- Na3HF2 (Immm, no. 71), +1.6% uniaxial strain along [001], other dimensions held: r2SCAN static dielectric constant κ 6
- SnLa2Se4 (C2/m, no. 12): PBEsol aggregate shear-wave velocity V_S 1.730 km/s, θ_D from the mean sound velocity 182.5 K
- SnGeSi4 (P3m1, no. 156): r2SCAN (remark: without LO-TO splitting) highest optical phonon frequency at Γ 479 cm⁻¹
- lithium gallium telluride (LiGaTe2) (R-3m, no. 166): HSE06 lowest Γ-point phonon frequency excluding acoustic modes (imaginary reported as negative) 13.94 cm⁻¹
- chalcopyrite copper indium diselenide (I-42d, no. 122), -0.8% uniaxial strain along [110]: r2SCAN0 calculated energy band gap 1.6 eV; vs experimental value: unstrained CuInSe2 (chalcopyrite, I-42d): band gap = 1.0 eV (298 K)
- ZrHfSe2Te2 (C2/m, no. 12): r2SCAN+rVV10 volume 29 Å3/atom
- K2PtS2 (Immm): r2SCAN lattice constant a 3.618 angstrom, lattice constant b 7.104 angstrom, lattice parameter c 9.410 angstrom, density 4.633 g/cm³, average distance from each atom to its closest neighbor 2.729 angstrom; vs experimental value: a = 3.59 Å (diffraction, on the paper's own axes)
- NbZrHfN2 (R3m, no. 160): PET-OMAD-S (machine-learned potential) E_f -1.5 eV/atom
- Sr2BrCl3 (P-4m2, no. 115): LDA directional harmonic mean hole mass ⟨1/m_h*⟩⁻¹ 0.943 m0, G_H 14.48 GPa, Hill-averaged Young's modulus 39.03 GPa, highest phonon frequency at q = 0 for the cell used in the calculation 198.3 cm⁻¹, ΔE_mix vs. Fm-3m SrCl2 and Fm-3m SrBr2 12.16 meV atom⁻¹, Poisson's ratio from the Hill-averaged bulk and shear moduli 0.347
- Cs2SiAsP (Ima2, no. 46): r2SCAN directional harmonic mean hole mass ⟨1/m_h*⟩⁻¹ 0.788 m0, highest phonon frequency at q = 0 for the cell used in the calculation 460.7 cm⁻¹, ΔE_mix vs. Ibam Cs2SiP2 and Ibam Cs2SiAs2 2.301 meV atom⁻¹
- Nb2CSi (Imm2): HSE06 calculated energy band gap 0.0 eV
- hcp ruthenium (P6_3/mmc, no. 194), -1.5% uniaxial strain along [0001]: PBEsol (remark: without LO-TO splitting) highest optical phonon frequency at Γ 288 cm⁻¹
- AlB2-type magnesium diboride, +3% uniaxial strain along [11-20]: HSE06 mean density of states in a window of roughly ±0.2 eV centred on E_F 0.189 states/eV per atom, mean Fermi speed 9.455 10⁵ m/s, energy relative to the unstrained structure 11.10 meV atom⁻¹, tension-positive uniaxial stress 12.44 GPa
- AlBN2 (Cm, no. 8), +1.5% biaxial strain in the (001) plane: r2SCAN+rVV10 (remark: without LO-TO splitting) highest optical phonon frequency at Γ 1121 cm⁻¹
- TaPtCu (P-6m2): EAM (force field) lowest Γ-point phonon frequency excluding acoustic modes (imaginary reported as negative) -40.80 cm⁻¹
- Mg2ZnN2 (I4/mmm), at 8 GPa: HSE06 calculated energy band gap 1.1 eV
- Li3N (Pm-3m), +1% uniaxial strain along [001]: HSE06 calculated smallest valence-to-conduction band gap at the same k-point 2.509 eV
- La2Y2PSbBi2 (P2/m, no. 10): BEEF-vdW mean density of states in a window of roughly ±0.4 eV centred on E_F 0.226 states/eV per atom
- V2CuO4 (Fd-3m, no. 227): LDA (remark: not the ground state) net magnetic moment μ 0.4 Bohr magnetons per atom
- AlInPBi (Pmm2, no. 25): LDA volume 28 Å3/atom
- ZnHgC4N4S4 (I-4, no. 82): HSE06 calculated energy band gap 3.6 eV
- Li3H3I2ClBr3 (Cm, no. 8): HSE06 calculated energy band gap 5.0 eV
- VNa3S2Se2 (Fmm2, no. 42): r2SCAN+rVV10 conduction-band effective mass 1.03 m0
- Sc2GeSb2Te7 (P-3m1, no. 164), +2% biaxial strain in the (0001) plane, other dimensions held: SCAN+rVV10 calculated energy band gap 0.5 eV